We ran r²SCAN on Mg2GaPN4 (space group Pmn21, orthorhombic) and found that its atomic volume is 11.0 Å^3/atom. We ran r2SCAN+rVV10 on CaMg4Zn2 (space group Cmmm, orthorhombic) and found that its atomic volume is 22.2 Å^3/atom. We ran r²SCAN on pyrite-type MgSe2 and found that its atomic volume is 22.5 Å^3/atom. When Th6MnHg2 (space group P-62m, hexagonal) is calculated with r²SCAN, the atomic volume is 28.1 Å^3/atom. We ran r²SCAN on La5Ni2Cu5 (space group Cmcm, orthorhombic) and found that its atomic volume is 22.3 Å^3/atom. When ZnInON (space group Pca21, orthorhombic) is calculated with HSE, the atomic volume is 13.7 Å^3/atom. We ran r²SCAN on Cr47GeC48 (space group P-62m, hexagonal) (without spin polarization) and found that its atomic volume is 8.2 Å^3/atom. We ran r²SCAN on CaCu4Al6 (space group P-6m2, hexagonal) and found that its atomic volume is 15.5 Å^3/atom. We ran r²SCAN on Sc2AsTe (space group R-3m) and found that its atomic volume is 22.9 Å^3/atom. When YGa24Al7N32 (space group P1, triclinic) is calculated with r2SCANh, the atomic volume is 11.2 Å^3/atom. We ran r²SCAN on La4CoSn8 (space group Pmm2) and found that its atomic volume is 28.3 Å^3/atom. We ran r2SCAN+rVV10 on LaPd2Te2 (space group Pnma) and found that its atomic volume is 24.3 Å^3/atom. We ran HSEsol on stannite Cu2HgGeTe4 (space group I-42m) and found that its atomic volume is 27.8 Å^3/atom. When NaSnP (space group P63mc) is calculated with HSE06+D3, the atomic volume is 23.8 Å^3/atom. We ran r2SCAN+rVV10 on Tl2S (space group P-3m1, trigonal) and found that its atomic volume is 30.0 Å^3/atom. In experiments on it, the volume is 28.71 Å³/atom (diffraction). We ran r2SCAN+rVV10 on Ba3SbAs (space group P21/c, monoclinic) and found that its atomic volume is 40.8 Å^3/atom. When HgCdTe2 (space group R3m, rhombohedral) is calculated with HSE06+D3, the atomic volume is 33.4 Å^3/atom. When NaCuTe2 (space group P21/c, monoclinic) is calculated with r2SCAN+rVV10, the atomic volume is 26.2 Å^3/atom. We ran r²SCAN on beta-LaSc3(BO3)4 and found that its atomic volume is 11.1 Å^3/atom. When LaSc3(BO3)4 (Cc) is measured, the volume is 11.10 Å³/atom (diffraction). We ran r2SCAN+rVV10 on Zn2SiTe4 (space group I-42m, tetragonal) and found that its atomic volume is 29.8 Å^3/atom. We ran r²SCAN on Sr2Ru3O10 (space group P-1) and found that its atomic volume is 13.3 Å^3/atom. We ran r²SCAN on Hf4BN2 (space group R-3m) and found that its atomic volume is 14.0 Å^3/atom. When Sm2GeB2O8 (space group Pbcn, orthorhombic) is calculated with r²SCAN, the atomic volume is 10.9 Å^3/atom. Experimentally, it has a volume of 10.91 Å³/atom (293 K, diffraction). We ran r²SCAN on TiNbN2 (space group P4/mmm) and found that its atomic volume is 10.2 Å^3/atom. We ran r²SCAN on TaCu (space group P4/nmm, tetragonal) and found that its atomic volume is 15.0 Å^3/atom. When Fe3Pd4 (space group I4/mmm, tetragonal) is calculated with r²SCAN, the atomic volume is 13.9 Å^3/atom. When AgAsO3 (space group R-3) is calculated with r²SCAN, the atomic volume is 11.9 Å^3/atom. Experiment gives AgAsO3 (Pca21) a volume of 13.57 Å³/atom (diffraction). When CsLaCdS3 (space group Cmcm, orthorhombic) is calculated with HSE, the atomic volume is 31.8 Å^3/atom. We ran r2SCAN+rVV10 on Ru5Rh7 (space group Amm2, orthorhombic) and found that its atomic volume is 13.5 Å^3/atom. When weberite-type Sm3NbO7 (space group Cmcm, orthorhombic) is calculated with r²SCAN, the atomic volume is 13.8 Å^3/atom. We ran r²SCAN on La2Pd4GaGe3 (space group P4mm, tetragonal) and found that its atomic volume is 19.5 Å^3/atom. When CuGa3As2Te2 (space group C2, monoclinic) is calculated with r2SCAN+rVV10, the atomic volume is 24.8 Å^3/atom.